Simulation summary

When K$_{3}$TaSeTe$_{3}$ (space group #160) (ε_[1$\bar{1}$00] = +2.4%, uniaxial) is calculated with DFT-PBEsol (remark: without LO-TO splitting), the highest phonon wavenumber at q = 0 (without LO–TO splitting) is 278 cm^-1.
We ran DFT (r2SCAN) on KMg$_{4}$Sb$_{3}$ (space group #166) and found that its lattice parameter a is 4.729 Å, its lattice parameter c is 37.77 Å, its ρ is 3.415 g/cm³ and its mean NN distance is 2.899 Å.
We ran SevenNet-0 (machine-learned potential) on VFeO$_{3}$ (space group #146) and found that its lowest zone-center optical phonon frequency (negative if imaginary) is 73.51 cm^-1.
We ran GW (G₀W₀@r²SCAN) on SrHfO3 (space group Imma) (on the lattice of SrPtO3) and found that its calculated E$_{gap}$ is 5.96 eV. In the lab, unstrained SrHfO3 (cubic perovskite, Pm-3m) shows a band gap of 6.1 eV.
We ran DFT (r2SCAN) on Si$_{6}$GeCSn$_{4}$ (space group #5) and found that its shortest bond length from Sn to its first coordination sphere is 2.280 Å and its d$_{max}$ from Sn to its first coordination shell is 2.620 Å.
We ran DFT (r2SCAN) on SrBiBS$_{4}$ (space group #12) (+1.2% isotropic strain within the (100) plane) (remark: without LO-TO splitting) and found that its highest phonon wavenumber at q = 0 (without LO–TO splitting) is 897 cm^-1.
When ordered Hf$_{0.25}$Ti$_{0.75}$N (space group #139) is calculated with RPA@r²SCAN, the heat of formation is -1.76 eV atom⁻¹.
We ran rVV10 on SnGe$_{2}$Sb$_{2}$Te$_{6}$ (space group #160) (at p = 4 GPa) and found that its average volume per atom is 29.6 Å³/atom.
We ran DFT (r2SCAN) on Pb2HgSnTe4 (lead mercury tin telluride) (space group P4mm) (remark: without LO-TO splitting) and found that its highest phonon wavenumber at q = 0 (without LO–TO splitting) is 109 cm^-1.
We ran DFT (r2SCAN) on AgSnGaF6 (space group P312) (-2% biaxial strain in the (11-20) plane) and found that its strain energy is -0.886 meV atom⁻¹ and its mean in-plane stress σ$_{∥}$ (positive = tensile) is 0.306 GPa.
When Ta$_{3}$VW$_{4}$ (space group #65) is calculated with PET-MAD-S 1.6 (machine-learned potential), the shear modulus (VRH average) is 63.54 GPa, the E$_{Hill}$ is 172.2 GPa, the ν$_{VRH}$ is 0.355, the speed of sound (longitudinal, polycrystalline) is 4.088 km/s, the shear sound speed (polycrystalline) is 1.939 km/s and the Θ$_{D}$ (elastic) is 256.0 K.
We ran DFT (r2SCAN) on germanium (Ge) (space group #12) (remark: without LO-TO splitting) and found that its highest phonon wavenumber at q = 0 (without LO–TO splitting) is 310 cm^-1. Experiment gives Ge (diamond type, Fd-3m) a highest zone-centre phonon of 301 cm⁻¹ (Raman scattering).
We ran DFT (r2SCAN) on ZnAlBO4 (space group I-4) (at 4 GPa) and found that its lattice parameter a is 4.468 Å, its lattice parameter c is 6.917 Å, its ρ is 4.020 g/cm³, its mean NN distance is 1.581 Å, its shortest bond length from B to its first coordination sphere is 1.468 Å and its d$_{max}$ from B to its first coordination shell is 1.468 Å.
We ran MS2 on Rb2TeF4Br2 (space group I4/mmm) (remark: doubtful: it includes the strain energy of another functional's geometry) and found that its heat of formation is -2.04 eV atom⁻¹.
When Zn$_{2}$NI (space group #194) (at p = 0.5 GPa) is calculated with v2-sregTM, the electronic density of states near the Fermi level (within about 0.2 eV) is 0.118 states/eV per atom.
When mercury selenide (HgSe) (space group #154) (ε_[1$\bar{1}$00] = -0.75%, uniaxial) is calculated with hybrid DFT (HSE06) (remark: without LO-TO splitting), the highest phonon wavenumber at q = 0 (without LO–TO splitting) is 238 cm^-1. When unstrained HgSe (F-43m) is measured, the highest zone-centre phonon is 132 cm⁻¹ (far-infrared reflectivity).
When K$_{2}$MgGeSe$_{3}$S (space group #8) is calculated with DFT (r2SCAN), the average volume per atom is 26.4 Å³/atom.
When Pb2SnSTeSe (space group C2) is calculated with rev-vdW-DF2, the max. Γ phonon freq. (computed cell) is 168.3 cm^-1.
When GeSi$_{2}$ (space group #119) (+2.4% strain along [001], no Poisson relaxation) is calculated with DFT (r2SCAN), the mean NN distance is 2.398 Å, the shortest bond length from Ge to its first coordination sphere is 2.413 Å and the d$_{max}$ from Ge to its first coordination shell is 2.417 Å.
When Y$_{2}$GeS (space group #122) is calculated with hybrid DFT (HSE06), the m$_{e}$* is 1.48 m_0.
We ran DFT-PBEsol on BaRaCaWO$_{6}$ (space group #216) and found that its static ε$_{r}$ is 34.9.
We ran DFT (r2SCAN) on Zn$_{3}$STe$_{2}$ (space group #44) (remark: without LO-TO splitting) and found that its highest phonon wavenumber at q = 0 (without LO–TO splitting) is 298 cm^-1.
We ran DFT-PBEsol on Ta$_{2}$MoAlN$_{2}$ (space group #129) and found that its lattice parameter a is 3.055 Å, its lattice parameter c is 15.52 Å, its ρ is 11.75 g/cm³ and its mean NN distance is 2.190 Å.
We ran DFT-PBEsol on B$_{5}$N$_{4}$P (space group #82) and found that its bulk elastic modulus is 308 GPa.
When HfZr$_{2}$Pt$_{3}$Sn$_{3}$ (space group #38) is calculated with DFT-PBEsol, the heat of formation is -0.83 eV atom⁻¹.
When Zr$_{3}$In$_{2}$Al (space group #123) is calculated with DFT (r2SCAN), the phonon-induced electrical resistivity parallel to the basal plane at 300 K is 14.36 μΩ cm, the ρ$_{ph}$(300 K) along c is 54.57 μΩ cm, the λ$_{ep}$ is 0.342 and the 300 K electron mean free path is 7.418 nm.
When ordered Cd$_{0.5}$Zn$_{0.5}$Se$_{0.5}$Te$_{0.5}$ (space group #160) (+0.8% isotropic strain within the (10$\bar{1}$0) plane) is calculated with DFT-PBEsol, the average volume per atom is 28.3 Å³/atom.
When GaAl$_{2}$N$_{2}$P (space group #8) (+1.2% isotropic strain within the (100) plane) is calculated with DFT (r2SCAN), the lattice parameter a is 11.09 Å, the length of lattice vector b is 3.399 Å, the lattice parameter c is 4.792 Å, the ρ is 3.705 g/cm³, the mean NN distance is 1.988 Å and the shortest bond length from Ga to its first coordination sphere is 2.001 Å.
We ran N12 on In$_{3}$Ga$_{2}$B$_{2}$As$_{7}$ (space group #160) (remark: doubtful: it includes the strain energy of another functional's geometry) and found that its heat of formation is 0.08 eV atom⁻¹.
We ran DFT (r2SCAN) on Sr$_{2}$CdO$_{3}$ (space group #164) and found that its calculated E$_{gap}$ is 2.69 eV.
When ZnIn$_{2}$O$_{2}$Se$_{2}$ (space group #5) is calculated with DFT-PBEsol (remark: without LO-TO splitting), the highest phonon wavenumber at q = 0 (without LO–TO splitting) is 494 cm^-1.
We ran hybrid DFT (HSE06) on Ta$_{2}$WV (space group #123) and found that its calculated E$_{gap}$ is 0.00 eV.